Experimentally, unstrained Na0.5Bi0.5TiO3 (alloy, R3c) has an optical gap of 3.03 eV (ceramic, UV-visible). At the DFT-HSE06 level, rhombohedral bismuth sodium titanate [R3, rhombohedral] (under uniaxial strain of +0.8% in the [0001] direction) shows a calculated energy band gap of 4.08 eV.
Experiment gives unstrained Ca2CuO2Cl2 (I4/mmm) a band gap of 2.0 eV (single crystal, 77 K, scanning tunnelling spectroscopy). According to DFT-r2SCAN, tetragonal calcium copper oxychloride [I4/mmm, tetragonal] (biaxial ε∥ = +2.4%, (001) plane) has a calculated energy band gap of 0.00 eV.
According to DFT-PBEsol, rhombohedral C7HfTi6 [R-3m, rhombohedral] has a calculated energy band gap of 0.00 eV.
At the GFN1-xTB (tight binding) level, HfSi7C8 [P3m1] shows a calculated energy band gap of 1.19 eV.
According to DFT-r2SCAN, orthorhombic Ge4Pt [Ccce, orthorhombic] has a calculated energy band gap of 0.00 eV.
According to GLLB-SC, GaBPSb [P3m1] (-0.8% biaxial strain in the (10-10) plane) has a calculated energy band gap of 0.89 eV.
At the DFT-PBE level, cubic perovskite potassium niobium oxide shows a calculated energy band gap of 1.51 eV.
At the WC level, trigonal LaO6Sc2Y [P3m1, trigonal] shows a calculated energy band gap of 3.24 eV.
At the DFT-PBE level, monoclinic Al2O8TaV [Cm, monoclinic] shows a calculated energy band gap of 2.26 eV.
When unstrained ZnS0.5Te0.5 (alloy) is measured, the band gap is 2.36 eV. According to GW (G0W0@PBE), tetragonal ordered ZnS0.5Te0.5 [P-4m2, tetragonal] (-3% biaxial (001) strain at constant perpendicular cell length) has a calculated energy band gap of 1.67 eV.
Measurements on ZnSe0.5Te0.5 (alloy, F-43m) find a band gap of 2.3 eV. At the GLLB-SC level, Zn2SeTe [P3m1] shows a calculated energy band gap of 1.06 eV.
As measured, Cd0.25Zn0.75O (alloy, P63mc) has a band gap of 2.46 eV (film, near-band-edge luminescence). At the DFT-PBEsol level, monoclinic ordered Cd0.25Zn0.75O [Cm, monoclinic] (biaxial ε∥ = -2%, (100) plane) shows a calculated energy band gap of 0.21 eV.
At the DFT (LDA) level, hexagonal Co6GeSiTa [P-6, hexagonal] (spin-paired calculation) shows a calculated energy band gap of 0.00 eV.
When Al2O3 (C2/m) is measured, the band gap is 7.4 eV (θ). At the GW (G0W0@PBE) level, theta-Al2O3 [C2/m] shows a calculated energy band gap of 7.21 eV.
At the HSE06@PBE level, rhombohedral Hf3SSe5 [R3, rhombohedral] (biaxial ε∥ = +0.5%, (0001) plane) shows a calculated energy band gap of 1.43 eV.
According to RPBE, LuTaO4 [P-4m2] (at 6 GPa) has a calculated energy band gap of 1.98 eV.